DFT results

LaSeI (space group Pnma) / MACE-MPA-0 (machine-learned potential) (remark: doubtful: the result may have an error that comes from the set-up or the analysis) / volume per atom: 45.3 Å³/atom
W₈Nb (space group I4/mmm) / GFN1-xTB (tight binding) / volume per atom: 16.8 Å³/atom
HfGaAlMgO₆ (space group R3) / EV93 / computed E_g^dir: 5.111 eV
Sr3Ga3Ge2NbO14 (space group P321) / MACE-MPA-0 (machine-learned potential) / Hill shear modulus: 39.89 GPa / Young's modulus (Voigt–Reuss–Hill average): 103.7 GPa / elastic stiffness c11: 125.4 GPa / elastic stiffness c12: 57.64 GPa / elastic stiffness c13: 60.63 GPa / elastic stiffness c33: 176.2 GPa
ordered Mg₀.₅Hg₀.₅GeP₂ (space group I4̄), uniaxially strained by -2.4% along [001] / HSE / computed electronic band gap: 1.83 eV
La₂LuYO₆ (space group P3̄m1) / PBE0-1/3 / computed electronic band gap: 4.90 eV
SnCdAg₂Se₂Te₂ (space group C2) / r²SCAN / formation energy per atom: -0.33 eV atom⁻¹
RuBaSbO₆ (space group P312) / HSE12s / computed electronic band gap: 2.45 eV
CuPt₄NiCo₄ (space group Cm), at 4.5 gigapascals / HSE / net magnetic moment μ: 1.02 μB per atom
NbSrF₆ (space group Fm3̄m), -3.6% [110] uniaxial strain, lateral dimensions fixed / r²SCAN / average nearest-neighbour interatomic distance: 2.017 Å / minimum distance from F to its nearest neighbors: 1.965 Å / longest F bond length in the first coordination shell: 1.981 Å
C18H16N2O4 (space group P-1), at 1.5 GPa / PBEsol+D3(BJ) (remark: doubtful) / hole effective mass m_h* harmonically averaged over directions: 5.438 m₀
ordered Hf₂.₅Zr₀.₅C (space group C2) / r²SCAN / ⟨d⟩ from the C site to its 6 NNs: 2.275 Å
Ga₅NPAs₃ (space group P1), Cm-ordered, unlike-pair fraction 37% / r²SCAN / volume per atom: 19.5 Å³/atom
TiPt3Al5 (space group Imm2), +2% uniaxial strain along [100] / OFR2 / electronic density of states near the Fermi level (within about 0.2 eV): 0.568 states/eV per atom
SeTe (space group C2/m) / r2SCAN-L (remark: doubtful) / average electron speed at the Fermi level: 6.630 10⁵ m/s
Al₇Mo₆ (space group R3̄m), uniaxially strained by +1% along [0001] / r²SCAN / unit-cell parameter a: 5.015 Å / c-axis lattice parameter: 26.68 Å / density ρ: 6.555 g/cc / average nearest-neighbour interatomic distance: 2.556 Å / minimum distance from Mo to its nearest neighbors: 2.510 Å / longest Mo bond length in the first coordination shell: 3.157 Å
FeAc₂NaSe₆ (space group Fm3̄m) / BEEF-vdW (remark: doubtful) / degree of spin polarisation around E_F: -52.05 %
AlWV₂ (space group P4₂/mmc) / LAK / electronic density of states near the Fermi level (within about 0.2 eV): 1.032 states/eV per atom
TiTa2NiAl8 (space group Pmm2) / r²SCAN / formation energy per atom: -0.32 eV atom⁻¹
KCu3S2 (space group R-3m) / HSE / computed electronic band gap: 1.17 eV [lab value: KCu3S2 (C2/m): band gap 1.46 eV (powder, UV-vis absorption)]
ordered CsCaAs₀.₂₅P₀.₂₅Sb₀.₅ (space group Fmm2) / r²SCAN / unit-cell parameter a: 10.58 Å / b: 10.58 Å / c-axis lattice parameter: 17.14 Å / density ρ: 3.607 g/cc / average nearest-neighbour interatomic distance: 3.285 Å
Ag₈Ta (space group I4/mmm), (001) plane strained biaxially by -1.6% / GGA-PBEsol / electronic density of states near the Fermi level (within about 0.2 eV): 0.585 states/eV per atom / energy relative to the unstrained structure: 1.928 meV per atom / average in-plane stress (tensile positive): -1.209 GPa
Pt₂VS₆ (space group R3̄), spins antiparallel between neighbouring (101̄0) planes / HISS / max. atomic spin moment m_s: 1.071 μ_B
YCaSe₂ (space group R3̄m) / r²SCAN / unit-cell parameter a: 4.101 Å / c-axis lattice parameter: 20.42 Å / density ρ: 4.806 g/cc / average nearest-neighbour interatomic distance: 2.907 Å / minimum distance from Se to its nearest neighbors: 2.899 Å / longest Se bond length in the first coordination shell: 2.933 Å